Q: What does PBE0 give for Tl-2212 (Cu2CaBa2Tl2O8)?
A: The E_form is -1.55 eV per atom.

Q: What does revPBE give for frohbergite (FeTe2)?
A: The calculated E_g^dir is 0.65 eV.

Measurements on CeSn3 (Pm-3m) find a bulk modulus of 54 GPa.
Task: estimate the PET-OMat, Reuss's bound at 300 K, on a structure that the potential relaxed and DFT didn't result for CeSn3 in Pm-3m.
Answer: K_0 55 GPa

Experiment gives Sm4GaSbS9 (Aea2) a volume of 22.52 Å³/atom (293 K, diffraction).
Task: estimate the r2SCAN-L result for Sm4GaSbS9 in Aea2.
Answer: volume 23.0 Å³/atom

In experiments on Ga5Y3O12 (Ia-3d), the electronic permittivity is 3.72 (garnet).
Q: What does r2SCANh give for Ga5Y3O12 in Ia-3d, #230?
A: The high-frequency dielectric constant is 3.68.

As measured, MoCaO4 (I41/a) has a = 5.226, c = 11.43 Å (scheelite, 298 K, X-ray diffraction).
Task: estimate the LAK result for scheelite-type MoCaO4.
Answer: lattice parameter along the a axis 5.245 Å and lattice constant c 11.461 Å

Experimentally, SiC (F-43m) has a zone-centre TO phonon of 796.2 cm⁻¹ (3C, zero-pressure intercept of fit to pressure data, Raman scattering).
Task: estimate the optB86b-vdW result for 3C-SiC.
Answer: frequency of the q = 0 transverse optical mode 780 1/cm

Task: estimate the vdW-DF2 result for K2NiF4-type ZrBa2S4.
Answer: volume 29.8 Å³/atom

Task: estimate the DFT (PBEsol) result for KNb3O8 in Cmcm (remark: without LO-TO splitting).
Answer: ω_max(Γ) 976 1/cm

As measured, Pb (Fm-3m) has a volume of 30.32 Å³/atom (diffraction).
Q: What does revTPSS give for Pb in Fm-3m?
A: The volume is 30.1 Å³/atom.

Q: What does BLYP give for Eu3Sb4S9 in Pnma, #62 (remark: it relaxed far from the starting structure)?
A: The E_form is -0.98 eV per atom.

Q: What does MS2 give for FeI2 in P-3m1?
A: The volume is 29.7 Å³/atom.

Task: estimate the BLYP result for BaV2O6·H2O in P212121 (remark: it relaxed far from the starting structure).
Answer: K_0 16 GPa

Q: What does r2SCAN+rVV10 with independent particles and HSE06's gap, where absorption reaches 1 per μm give for Sn2SrSe4 in Fdd2, #43 (structure from r2SCAN with the rVV10 vdW correction) (remark: it relaxed far from the starting structure)?
A: The calculated optical band gap is 1.96 eV.

Q: What does HSEsol give for Tb2Ba3P4S16 in Pbcn, #60 (remark: 4f levels left out)?
A: The calculated E_g^dir is 3.34 eV.

As measured, SnCsCl3 (Pm-3m) has a band gap of 2.83 eV (cubic perovskite, powder, 300 K, UV-visible diffuse reflectance).
Task: estimate the HSE06 hybrid DFT result for cubic SnCsCl3 (structure from r2SCAN with the rVV10 vdW correction).
Answer: calculated electronic band gap 1.14 eV

Measurements on Co2SiO4 (Pnma) find an ordered moment of 3.3 μB (olivine, for Co, neutron diffraction).
Q: What does DFT (PBEsol) give for Co2SiO4 in Pnma, #62?
A: The spin moment of cobalt is 2.39 μ_B.

In the lab, V5O9 (P-1) shows a volume of 9.99 Å³/atom (diffraction).
Q: What does r2SCAN+D3 give for Magnéli phase V5O9 in P-1, #2?
A: The volume is 9.9 Å³/atom.

When NbZnLiO4 (P4322) is measured, a = 6.098 Å (tetragonally distorted spinel).
Q: What does r2SCAN meta-GGA give for tetragonal spinel NbZnLiO4 in P4322, #95?
A: The lattice parameter along the a axis is 6.075 Å and the lattice constant c is 8.356 Å.

Q: What does revPBE+D3 give for Ca10Ge16B6O51 in Pba2, #32?
A: The volume is 11.5 Å³/atom.

Task: estimate the optB86b-vdW result for filled skutterudite CeFe4P12 in Im-3.
Answer: volume 13.8 Å³/atom

Experiment gives Cr3Si (Pm-3n) a C44 of 129 GPa.
Q: What does OFR2 give for Cr3Si in Pm-3n, #223?
A: The c33 is 527 GPa, the c44 is 154 GPa and the c66 is 154 GPa.

Experiment gives Li4GeS4 (Pnma) a volume of 18.59 Å³/atom (diffraction).
Task: estimate the r2SCAN+rVV10 result for Li4GeS4 in Pnma, #62.
Answer: volume 18.4 Å³/atom

Q: What does DFT (PBEsol) give for V5Ge3 in I4/mcm, #140?
A: The net magnetic moment μ is 0.00 μB/atom.

Experiment gives InTbO3 (P63cm) a = 6.319, c = 12.295 Å (hexagonal YMnO3 type).
Task: estimate the optB86b-vdW result for h-InTbO3.
Answer: lattice parameter along the a axis 6.325 Å and lattice constant c 12.316 Å

Experiment gives ZnF2 (P42/mnm) a volume of 11.56 Å³/atom (293 K, diffraction).
Q: What does vdW-DF2 give for tetragonal ZnF2?
A: The volume is 12.6 Å³/atom.

Q: What does B3LYP give for CoP2 in P21/c, #14?
A: The E_form is -0.34 eV per atom.

Experiment gives NiNb2O6 (Pbcn) a = 14.022, b = 5.675, c = 5.015 Å (diffraction, on the paper's own axes).
Q: What does DFT (PBEsol) give for NiNb2O6 in Pbcn?
A: The lattice parameter along the a axis is 13.929 Å, the b-axis length is 5.649 Å and the lattice constant c is 4.996 Å.

Experiment gives ZnGa2O4 (Fd-3m) a Young's modulus of 227 GPa (polycrystal).
Task: estimate the BLYP result for spinel ZnGa2O4 in Fd-3m.
Answer: orientation-averaged shear modulus G 76.7 GPa, isotropic Young's modulus 198 GPa, effective isotropic Poisson ratio 0.289, c11 219 GPa, c12 125 GPa and c13 125 GPa

Q: What does r2SCAN meta-GGA give for L12-ordered Pt3Co?
A: The cohesive energy is 5.58 eV per atom.

Task: estimate the r2SCAN meta-GGA result for Hg3Tl2Te4 in C2/c, #15.
Answer: lattice parameter along the a axis 13.016 Å, b-axis length 7.446 Å, lattice constant c 14.194 Å and ∠(a, c) 117.37 deg

When V6O13 (C2/m) is measured, the formation enthalpy is -1062 kcal/mol (298 K).
Q: What does vdW-DF2 give for V6O13 in C2/m, #12?
A: The E_form is -2.66 eV per atom.